compound, space group, system, experiment, theory, remark, result
Cu₄FeS₄, I4̄2m, +2% uniaxial strain along [001], -, HSE06, -, volume 17.3 Å³ per atom
AgRbF₂, R3̄m, -, -, PBEsol, without LO-TO splitting, top optical phonon 482 cm⁻¹
Zn₂RhSc, I4/mmm, -, -, r2SCAN, -, volume 15.2 Å³ per atom
WNb₅, C2/m, -, -, PBEsol, -, density of states within about 0.2 eV of the Fermi level 1.195 states/eV per atom; shear modulus (Hill average) 35.15 GPa; Young's modulus (Hill average) 99.62 GPa; Poisson's ratio (Hill average) 0.417; longitudinal speed of sound in a polycrystal 4.853 km/s; transverse speed of sound in a polycrystal 1.833 km/s
La2AlTe, Cmcm, on the lattice of La2InTe, -, PBEsol, -, computed band gap 0.00 eV
ordered Ba₀.₅Ca₀.₅F₂, I4₁/amd, -, -, r2SCAN+rVV10+SOC, -, volume 16.2 Å³ per atom
Sn₃Bi₂As₆, R3m, -, -, PBEsol, -, energy of formation -0.04 eV per atom
NbHf₂CN, R3m, -, -, PBEsol, -, density of states within about 0.2 eV of the Fermi level 0.296 states/eV per atom; shear modulus (Hill average) 129.9 GPa; Young's modulus (Hill average) 326.6 GPa; elastic constant C11 411.6 GPa; elastic constant C12 111.2 GPa; elastic constant C13 137.6 GPa
CuAu-type InCuS₂, -, +1% biaxial strain in the (100) plane, unstrained InCuS2 (I-42d): volume = 21.20 Å³/atom (diffraction), PBEsol, -, volume 21.0 Å³ per atom
Zn₃Mg₂SSe₄, R3m, -1.6% biaxial strain in the (10-10) plane, -, PBEsol, without LO-TO splitting, top optical phonon 341 cm⁻¹
Ga₂In₃As₄Sb, R3m, -, -, PBEsol, -, bulk modulus 55 GPa
BiCoZr, F4̄3m, -2% uniaxial strain along [110], "unstrained BiCoZr (F-43m): thermal conductivity = 9 W/(m K) (polycrystal, 295 K, less the electrons' part)", PBEsol, -, lowest optical phonon at the zone centre (negative if imaginary) 177.1 cm⁻¹; mean lattice thermal conductivity at 300 K 17.93 W/(m K); mean lattice thermal conductivity at 300 K with a single isotope of each element 18.26 W/(m K)
MgNi2Si2, I4/mmm, -, -, PBEsol, without LO-TO splitting, top optical phonon 473 cm⁻¹
GaInAu₂Te₄, I4̄2m, -, -, r2SCAN, -, volume 31.7 Å³ per atom
CoNi2Zn3, P4/mmm, -, -, PBEsol+SOC, -, density of states within about 0.2 eV of the Fermi level 0.515 states/eV per atom
InPt₅P, P4/mmm, -, -, RPA@r2SCAN, -, energy of formation -0.47 eV per atom
Cu₂Ca₂PAs, P6̄m2, -1.6% uniaxial strain along [1-100], -, HSE06, doubtful, computed smallest direct gap 1.277 eV
In₃Ir₂Ti₃, P6̄2m, -, -, PBEsol, -, density of states within about 0.2 eV of the Fermi level 0.463 states/eV per atom; shear modulus (Hill average) 74.86 GPa; Young's modulus (Hill average) 193.0 GPa; elastic constant C11 254.8 GPa; elastic constant C12 121.7 GPa; elastic constant C13 89.49 GPa
TiRh4Al3, P4/mmm, -, -, r2SCAN+SOC, -, volume 13.6 Å³ per atom
wurtzite-kesterite ZnCu₂SiS₄, -, -, "ZnCu2SiS4 (wurtz-stannite, Pmn21): smallest direct gap = 3.39 eV (single crystal, E perpendicular to c, extrapolated to 0 K, piezoreflectance)", N12, -, computed smallest direct gap 2.261 eV
La₂O₂Te, I4/mmm, +1.5% uniaxial strain along [110], -, HSE06, -, computed smallest direct gap 3.024 eV
TiNbSnC, P63mc, -, -, LDA, -, density of states within about 0.2 eV of the Fermi level 0.535 states/eV per atom
Rb2TeBr4I2, C2/m, on the lattice of K2TeBr4I2, -, HSEsol, -, computed band gap 2.10 eV
Hf3SnO8, P-43m, -, -, MGGAC, -, computed smallest direct gap 5.085 eV
AlSr₂BaO, P4/mmm, -, -, PBEsol, -, "resistivity times mean free path, ρλ (in the basal plane) 19.09 10⁻¹⁶ Ω m²; resistivity times mean free path, ρλ (along c) 26.97 10⁻¹⁶ Ω m²; Poisson's ratio (Hill average) 0.253; longitudinal speed of sound in a polycrystal 4.153 km/s; transverse speed of sound in a polycrystal 2.389 km/s; elastic Debye temperature 259.8 K"
CuAg, P-6m2, on the lattice of PdAg, -, PBEsol, -, resistivity at 300 K 4.9 μΩ cm
Ag₃NbMg₂, P4/mmm, -, -, PBEsol, -, volume 17.3 Å³ per atom
Mg2GeO4, Fd-3m, at 3 GPa, Mg2GeO4 (Fd-3m) at ambient pressure: volume = 10.01 Å³/atom (diffraction), rigid-ion Morse (force field), -, volume 10.2 Å³ per atom
GaCuPdIr, F4̄3m, +1% biaxial strain in the (001) plane, -, r2SCAN, -, lowest optical phonon at the zone centre (negative if imaginary) 140.7 cm⁻¹
HgMg₆Se₃Te₄, R3m, -, -, r2SCAN, -, mean electron mass 0.17 electron masses
Mo₃S₃Se₂Te, Cm, -, -, r2SCAN+D3(BJ), -, lattice constant a 16.94 Å; lattice constant b 3.275 Å; lattice constant c 6.784 Å; density 6.154 g/cm³; mean distance to the nearest neighbour 2.460 Å; β of the conventional cell 106.2 °
RhMn₂Ge, P4/mmm, -, -, HSE03, -, lowest optical phonon at the zone centre (negative if imaginary) 120.2 cm⁻¹